DFT results

Task: estimate the PET-MAD-S 1.6+D3(BJ) (machine-learned potential) result for Ga2BAs3 (space group I-4m2) (+3% biaxial strain in the (001) plane).
Answer: atomic volume 20 Å^3/atom

Task: estimate the PBEsol result for tetragonal LiNaMoSe₄ (space group I-4).
Answer: frequency of the lowest Γ-point optical mode (negative values denote imaginary frequencies) -27.70 cm^-1, mean clamped-ion dielectric constant 4.933 and mean long-wavelength refractive index 2.221

Task: estimate the PET-OMat-S (machine-learned potential) result for rhombohedral YZrCo₃Al (space group R3m).
Answer: ω_max(Γ) of the simulation cell 401.0 cm^-1 and ΔH_mix relative to Zr₂Co₃Al (R-3m) and Y₂Co₃Al (R-3m) 23.73 meV atom⁻¹

Q: What does vdW-DF2 give for orthorhombic In₂Al₂NP₃ (space group Amm2) (-4.5% biaxial strain parallel to (001)) (remark: without LO-TO splitting)?
A: The highest-frequency Γ mode without LO–TO splitting is 564 cm^-1.

Q: What does HSE06 give for tetragonal ordered Ga₀.₈Al₀.₂P (space group I-4m2)?
A: The calculated VBM–CBM gap is 2.3 eV.

Task: estimate the PBEsol result for Sc3Ni2Zn (space group P4/mmm) (-2.4% biaxial strain in the (100) plane).
Answer: c-axis lattice parameter 9.334 Å, density ρ 5.578 g/cm3, average nearest-neighbour interatomic distance 2.715 Å, min. Zn–1NN distance 2.811 Å, first-shell Zn bond distance (max.) 3.263 Å and εzz (z normal to the (100) plane) 2.587 %

Q: What does r²SCAN give for tetragonal LaAuGa₂Al₄ (space group P4/mmm)?
A: The intrinsic resistivity at 300 K is 30 uOhm cm.

Q: What does r²SCAN give for cubic ordered FeSn₀.₅Ge₀.₅ (space group Fm-3m)?
A: The frequency of the lowest Γ-point optical mode (negative values denote imaginary frequencies) is 163.7 cm^-1.

Q: What does WC give for hexagonal Mn₃Ge (space group P6₃/mmc) (+2.4% biaxial strain parallel to (0001))?
A: The total magnetic moment per atom is 2.2 Bohr magnetons per atom.
In experiments on unstrained Mn3Ge (D0_22, I4/mmm), the saturation moment per atom is 0.23 μB (298 K, composition Mn3.4Ge).

Q: What does PBEsol give for monoclinic BaAu₂SnS₂Se₂ (space group C2)?
A: The atomic volume is 27 Å^3/atom.

Q: What does LDA give for hexagonal ordered W₀.₅Mo₀.₅Si (space group P-6m2)?
A: The DOS near EF (about ±0.2 eV) is 0.345 states/eV per atom and the mean magnitude of the group velocity on the Fermi surface is 4.570 10⁵ m/s.

Task: estimate the LDA result for L12 ZrPt₃.
Answer: atomic volume 16 Å^3/atom
Experiment gives ZrPt3 (Pm-3m) a volume of 15.88 Å³/atom (diffraction).

Task: estimate the HSE06 result for orthorhombic Ca₃ZnO₄ (space group Cmmm) (under uniaxial strain of -0.8% in the [001] direction).
Answer: calculated minimum direct band gap 4.694 eV

Q: What does r²SCAN give for LiInO2 (space group I-42d)?
A: The frequency of the lowest Γ-point optical mode (negative values denote imaginary frequencies) is 121.5 cm^-1, the mean clamped-ion dielectric constant is 3.708, the mean long-wavelength refractive index is 1.926 and the refractive index difference ne − no is 0.043.

Task: estimate the HSE06 result for Cs4Ca2MgZnAs4 (space group I-42m).
Answer: ω_max(Γ) of the simulation cell 264.5 cm^-1 and ΔH_mix relative to Cs₂CaMgAs₂ (P-4m2) and Cs₂CaZnAs₂ (P-4m2) 2.582 meV atom⁻¹

Q: What does r²SCAN give for tetragonal Ca₄Pt₂FeNiN₂ (space group I4/mmm) (-0.8% biaxial strain parallel to (001))?
A: The unit-cell parameter a is 6.957 Å, the c-axis lattice parameter is 7.156 Å, the density ρ is 6.646 g/cm3, the average nearest-neighbour interatomic distance is 2.308 Å, the min. N–1NN distance is 1.788 Å and the first-shell N bond distance (max.) is 1.790 Å.

Q: What does HSE06 give for trigonal Cd₃ZnSTe₃ (space group P3m1)?
A: The atomic volume is 31 Å^3/atom.

Task: estimate the PBEsol result for trigonal ordered ZnS₀.₅Te₀.₅ (space group P3m1).
Answer: atomic volume 23 Å^3/atom

Q: What does PBEsol give for hexagonal BaIr₃B₂ (space group P6/mmm)?
A: The DOS near EF (about ±0.2 eV) is 0.201 states/eV per atom.

Q: What does r²SCAN give for trigonal Cd₃HgZn₂S₆ (space group P3m1)?
A: The electron band mass is 0.14 m_0.

Q: What does PET-MAD-S 1.6 (machine-learned potential) give for LaHfAs (space group P4/nmm)?
A: The formation enthalpy is -1.0 eV atom⁻¹.

Task: estimate the Stillinger-Weber (force field) result for orthorhombic ordered Zn₀.₇₅Cd₀.₂₅Se (space group Amm2).
Answer: frequency of the lowest Γ-point optical mode (negative values denote imaginary frequencies) 32.77 cm^-1

Q: What does HSE06 give for monoclinic HgZn₃S₂Se₂ (space group Pm) (under uniaxial strain of +3% in the [100] direction)?
A: The calculated VBM–CBM gap is 1.7 eV.

Q: What does HSE06 give for TaPt2Ag (space group I4/mmm) (on the lattice of HfPt2Ag) (remark: without LO-TO splitting)?
A: The highest-frequency Γ mode without LO–TO splitting is 172 cm^-1.

Q: What does HISS give for hexagonal CsRbY₂O₄ (space group P-6m2) (with the lattice vectors of CsRbLa₂O₄)?
A: The calculated minimum direct band gap is 5.047 eV.

Q: What does WC give for Co2NiGe2 (space group R3m) (at 8 GPa)?
A: The DOS near EF (about ±0.2 eV) is 0.479 states/eV per atom.

Task: estimate the PET-MAD-S 1.6 (machine-learned potential) result for CsCdCl3 (space group P63/mmc).
Answer: formation enthalpy -1.8 eV atom⁻¹
As measured, CsCdCl3 (6-layer polytype, P63/mmc) has a formation enthalpy of -873 kJ/mol, or -1.81 eV/atom (powder, 298.1 K, solution calorimetry).

Q: What does r2SCAN+rVV10 give for 2H-WTe₂?
A: The atomic volume is 26 Å^3/atom.

Q: What does r²SCAN give for tetragonal AuAgSn (space group P4/nmm)?
A: The atomic volume is 20 Å^3/atom.

Q: What does r²SCAN give for Ta4Mo (space group P-1)?
A: The DOS near EF (about ±0.4 eV) is 0.948 states/eV per atom.

Q: What does r2SCAN+rVV10 give for MgCd4O5 (space group I4/m) (+1% biaxial strain in the (100) plane)?
A: The calculated minimum direct band gap is 1.629 eV.

Q: What does rVV10 give for monoclinic Tl₃TeBr (space group C2/m)?
A: The electron band mass is 0.45 m_0.